Simulation summary

At the DFT (PBEsol) level, monoclinic ScSi$_2$ (scandium disilicide) (C2/m) shows a crystallographic density D$_x$ of 3.242 g/cm³, an average distance from each atom to its closest neighbor of 2.433 Å, a unit cell dimension a of 5.205 Å, a unit-cell edge length b of 5.260 Å, a unit-cell edge length c of 7.633 Å and an angle between the a and c axes of the conventional cell of 97.55 °.
According to SevenNet-0 (machine-learned potential), orthorhombic BiCu$_3$InSn$_3$ (Pmm2) (external pressure of 3 GPa) has a volume of 21.9 Å^3/atom.
According to r²SCAN+D3(BJ), C10H8BrAs3O2 (P21/m) has a volume of 12.9 Å^3/atom.
At the r²SCAN+D3(BJ) level, monoclinic C$_4$H$_9$Cl$_2$F$_3$O$_3$PSeSb (P2$_1$/c) (remark: doubtful: two programs disagree under rVV10) shows a unit-cell edge length b of 11.10 Å, an angle between the a and c axes of the conventional cell of 114.7 ° and an average of the 3 shortest interatomic distances from the Se site of 1.628 Å.
At the DFT (PBEsol) level, monoclinic IrPt$_5$ (C2/m) (external pressure of 16 GPa) shows a density of electronic states g(E) within roughly 0.2 eV on either side of the Fermi level of 1.448 states/eV per atom, a Hill shear modulus of 117.4 GPa, a polycrystalline Young's modulus (Hill) of 319.9 GPa, a Poisson's ratio (Voigt–Reuss–Hill average) of 0.362, an aggregate compressional wave velocity V$_P$ of 4.879 km s⁻¹ and a transverse wave speed c$_T$ in a polycrystalline solid of 2.271 km s⁻¹.
At the PET-OMat-S (machine-learned potential) level, hexagonal CuGe$_2$Mg$_4$Pd (P$\bar{6}$m2) shows an incompressibility of 65 GPa.
According to DFT (PBEsol), tetragonal BaCu$_2$S$_2$ (+1.5% [110] uniaxial strain) has a softest optical mode frequency at q = 0 (negative if unstable) of 68.79 cm-1.
At the PET-MAD-S 1.6 (machine-learned potential) level, Ca4ZnS5 (R-3m) shows an incompressibility of 66 GPa.
At the optB88-vdW level, orthorhombic GaHg$_2$NaS$_4$ (Ama2) (remark: doubtful: it includes the strain energy of another functional's geometry) shows a formation enthalpy of -0.71 eV atom⁻¹.
At the hybrid DFT (HSE06) level, hexagonal AlRhZr (P$\bar{6}$2m) shows a softest optical mode frequency at q = 0 (negative if unstable) of 91.92 cm-1.
According to r²SCAN+D3(BJ)-ATM, tetragonal Ge$_3$Nb$_5$ (-0.5% (100) biaxial strain) has a density of electronic states g(E) within roughly 0.4 eV on either side of the Fermi level of 0.411 states/eV per atom.
At the DFT (PBEsol) level, monoclinic Hf$_3$O$_2$Sn (C2/m) shows a formation enthalpy of -1.59 eV atom⁻¹.
At the SCAN+rVV10 level, tetragonal Ni$_8$Zn (I4/mmm) shows a total magnetic moment per atom of 0.53 μB per atom.
According to DFT (PBEsol), tetragonal MnRh$_2$Sb has a volume of 14.9 Å^3/atom.
According to DFT (LDA), rhombohedral BiCZr$_6$ (R$\bar{3}$) (cell parameters taken from Zr$_6$CSb) has a density of electronic states g(E) within roughly 0.2 eV on either side of the Fermi level of 0.780 states/eV per atom.
According to hybrid DFT (HSE06), orthorhombic AlGa$_4$InN$_6$ (Cmmm) (+0.8% [001] uniaxial strain) has a volume of 9.8 Å^3/atom.
According to hybrid DFT (HSE06), Sr2PbS3 (Immm) has a formation enthalpy of -1.75 eV atom⁻¹.
At the PET-OMat-S (machine-learned potential) level, Fe2RuMn3Ni2 (R3m) shows an elastic stiffness c44 of 69.91 GPa, a Poisson's ratio (Voigt–Reuss–Hill average) of 0.238, an aggregate compressional wave velocity V$_P$ of 5.276 km s⁻¹, a transverse wave speed c$_T$ in a polycrystalline solid of 3.092 km s⁻¹ and a Θ$_D$ (elastic) of 452.0 K.
According to Stillinger-Weber (force field), orthorhombic SSe$_4$TeZn$_6$ (C222) has an incompressibility of 71 GPa.
According to MACE-MPA-0 (machine-learned potential), Nb2Co7 (C2/m) has an incompressibility of 236 GPa.
According to AM05, SiSe2 (Fd-3m) has a density of electronic states g(E) within roughly 0.2 eV on either side of the Fermi level of 0.913 states/eV per atom.
At the DFT (r2SCAN) level, orthorhombic B$_4$Nb$_3$ (Immm) (+1.2% [100] uniaxial strain) shows a volume of 10.5 Å^3/atom. Measurements on unstrained B4Nb3 (Immm) find a volume of 10.97 Å³/atom (diffraction).
At the DFT (r2SCAN) level, orthorhombic B$_2$Co$_3$Ga$_2$ (Cmmm) shows a calculated energy gap of 0.00 eV.
According to DFT (PBEsol), cubic F$_3$PtTl (Pm$\bar{3}$m) has an incompressibility of 87 GPa.